DFT (r2SCAN) gives a (0001) slab of WSi$_2$N$_4$ (P6$_3$/mmc, #194) an ionisation energy of 5.32 eV. r2SCANh gives Mg$_{15}$Hf$_{16}$OsN$_{32}$ (P$\bar{4}$m2, #115) a heat of formation of -1.65 eV per atom. r2SCAN+U gives LaBiO$_3$ (C2/m, #12) an average volume per atom of 17.9 A^3/atom. r2SCAN+rVV10 gives LiGdHg$_7$Zn$_7$Se$_8$S$_8$ (Cm, #8) a mass density of 6.42 g/cc, an energy relative to competing phases of 117 meV/atom and a cohesive energy of the solid of 2.83 eV per atom. r2SCAN+rVV10 predicts that Li6MgTe4 (P42/nmc) has a mass density of 3.47 g/cc, an energy relative to competing phases of 17 meV/atom and a cohesive energy of the solid of 3.09 eV per atom. hybrid DFT (HSE06) predicts that ZnBeS$_2$ (Cm, #8) has a theoretical energy gap of 4.08 eV. HSEsol gives InAs3O9 (P21/c) a theoretical energy gap of 4.84 eV. DFT (r2SCAN) predicts that a (001) slab of Mg$_2$Pt$_4$As (P4/mmm, #123) has a work function Φ of 5.05 eV. DFT (PBEsol) gives a (0001) slab of Ta$_9$Sn$_3$N$_4$ (P$\bar{3}$1m, #162) a surface energy σ of 0.20 J m-2. r2SCAN+U gives Ba3Cr2O8 (C2) an average volume per atom of 15.7 A^3/atom. When Ba3Cr2O8 (R-3m) is measured, the volume is 15.74 Å³/atom (diffraction). hybrid DFT (HSE06) predicts that ilmenite-type NiMnO$_3$ has a theoretical lowest direct bandgap of 3.59 eV, a mass density of 5.72 g/cc and an energy relative to competing phases of -38 meV/atom. In the lab, NiMnO3 (rhombohedral, R-3) shows a band gap of 2.2 eV (nanostructure, UV-visible absorption). DFT (r2SCAN) predicts that ZrNi$_8$Zn$_5$Ga$_2$Al$_2$ (Amm2, #38) (remark: the magnetic order is undecided) has a highest magnetic moment on any atom of 0.37 μB, a magnetisation μ$_{0M}$ of 0.05 T, a spin polarization ratio at the Fermi energy (absolute value) of 4 % and a ferromagnetic stabilization energy relative to the lowest competing magnetic order of 0.0 meV per magnetic atom. DFT (r2SCAN) gives a (0001) slab of CsSc$_3$Th$_2$S$_6$ (R$\bar{3}$m, #166) a work function Φ of 1.91 eV. DFT (r2SCAN) gives kagome Fe$_3$Sn$_2$ a bulk modulus K of 81 GPa. DFT (r2SCAN) predicts that Sc2Mn3Ge (Ama2) has a G of 66 GPa and a modulus of elasticity of 151 GPa. DFT (r2SCAN) predicts that Zr$_4$ON$_3$ (Pm$\bar{3}$m, #221) has a magnetization M of 0.00 Bohr magnetons per atom. hybrid DFT (HSE06) predicts that Pb$_{16}$PdZr$_{15}$O$_{48}$ (R3, #146) has a theoretical energy gap of 3.08 eV. G₀W₀@r2SCAN gives Li$_6$Nb$_5$WOF$_{35}$ (P1, #1) a theoretical G₀W₀ quasiparticle band gap of 7.70 eV. DFT (PBEsol) predicts that a (110) slab of RbIn$_{31}$ (I4/mmm, #139) has a surface energy σ of 0.40 J m-2. DFT (r2SCAN) predicts that Sr$_7$CuPd$_8$F$_{48}$ (P1, #1) has an average volume per atom of 14.5 A^3/atom. DFT (r2SCAN) gives K3RbPO3N (P213) a heat of formation of -1.63 eV per atom. DFT (r2SCAN) gives the (111) surface of Na6Bi2O (C2/c) a molecular H$_2$ adsorption energy (DFT, r2SCAN) of -0.09 eV. hybrid DFT (HSE06) gives Rb8Pd3PtGe4O16 (P-4) a theoretical energy gap of 1.28 eV. hybrid DFT (HSE06) predicts that Ba3TiS5 (I4/mcm) has a theoretical lowest direct bandgap of 2.25 eV and a bandgap calculated with spin–orbit coupling (SOC) of 2.25 eV.